In2Ga2Sb3As (space group P3m1) (+1.5% biaxial strain in the (0001) plane) was studied in PET-MAD-S 1.6 (machine-learned potential), where its atomic volume equals 31.1 Å^3/atom.
cubic HgTe (space group F-43m) ((001)-plane biaxial strain: -1.5%) was studied in r2SCAN+SOC, where its atomic volume equals 35.0 Å^3/atom. When unstrained HgTe (F-43m) is measured, the volume is 33.70 Å³/atom (diffraction).
Within PBEsol, SnAuAg (space group F-43m) is found to have an atomic volume of 21.8 Å^3/atom.
Within WC, InGa3Sb4 (space group P-43m) is found to have an atomic volume of 30.1 Å^3/atom.
Within PET-MAD-S 1.6 (machine-learned potential), LiSr2CuAs2 (space group P-6m2) is found to have an atomic volume of 22.9 Å^3/atom.
Pt3ScMg2 (space group P4/mmm) was studied in HSE12, where its atomic volume equals 16.3 Å^3/atom.
Ge3S2Se4 (space group P-3m1) was studied in LDA, where its atomic volume equals 20.6 Å^3/atom.
Tl2KBr3 (space group Immm) was studied in vdW-DF3-opt1, where its atomic volume equals 35.0 Å^3/atom.
Within r2SCAN+D3(BJ)-ATM, B8 MgTe ((0001)-plane biaxial strain: +1%) is found to have an atomic volume of 26.3 Å^3/atom. In the lab, unstrained MgTe (P63mc) shows a volume of 33.00 Å³/atom (diffraction).
Within OFR2, Ag4ScZr3 (space group I4mm) is found to have an atomic volume of 19.5 Å^3/atom.
Within PBEsol, Hf2P2Se (space group P-3m1) is found to have an atomic volume of 19.6 Å^3/atom.
Within OFR2, Mo (space group Im-3m) is found to have an atomic volume of 15.5 Å^3/atom. Experiment gives it a volume of 15.59 Å³/atom (diffraction).
Within MS0, GaAlSe5 (space group I-4) is found to have an atomic volume of 25.8 Å^3/atom.
Within HSE06, graphitic ZnO is found to have an atomic volume of 11.5 Å^3/atom. In experiments on ZnO (P63mc), the volume is 11.90 Å³/atom (293 K, diffraction).
Within OFR2, ZnInScSe3 (space group Cmcm) ((010)-plane biaxial strain: +2%) is found to have an atomic volume of 24.4 Å^3/atom.
ordered In0.2Al0.8P (space group R3m) (at 4.5 GPa) was studied in r2SCAN, where its atomic volume equals 20.5 Å^3/atom.
AlTi (space group Pnma) was studied in PET-OMAD-S (machine-learned potential), where its atomic volume equals 15.9 Å^3/atom.
Sc3Cu2Zn (space group P4/mmm) (+1% uniaxial strain along [110]) was studied in r2SCAN+D3(BJ)-ATM, where its atomic volume equals 17.3 Å^3/atom.
Cu2ZnGeTe4 (space group I-4) was studied in r2SCAN, where its atomic volume equals 27.2 Å^3/atom.
Within HSE06+D3(BJ), SnMo3S7Te (space group P3m1) is found to have an atomic volume of 18.4 Å^3/atom.
Within r2SCAN+D3(BJ), C2Cl4S2 (space group P2_1/c) is found to have an atomic volume of 21.9 Å^3/atom.
Within PBEsol, ZnBa2O3 (space group Pnma) is found to have an atomic volume of 16.6 Å^3/atom. When ZnBa2O3 (C2/c) is measured, the volume is 17.36 Å³/atom (diffraction).
Within HSE06, ordered MgAu2Se2.5S1.5 (space group P1) is found to have an atomic volume of 21.2 Å^3/atom.
As4Se5 (space group P21/m) was studied in MACE-MPA-0+D3(BJ) (machine-learned potential), where its atomic volume equals 28.0 Å^3/atom.